First-principles data

BYNO (Fm$\bar{3}$m) | r²SCAN (remark: without LO-TO splitting) | highest phonon wavenumber at q = 0 (without LO–TO splitting) 808 cm^-1; vs experiment: highest zone-centre phonon = 806 cm⁻¹ (powder, Raman)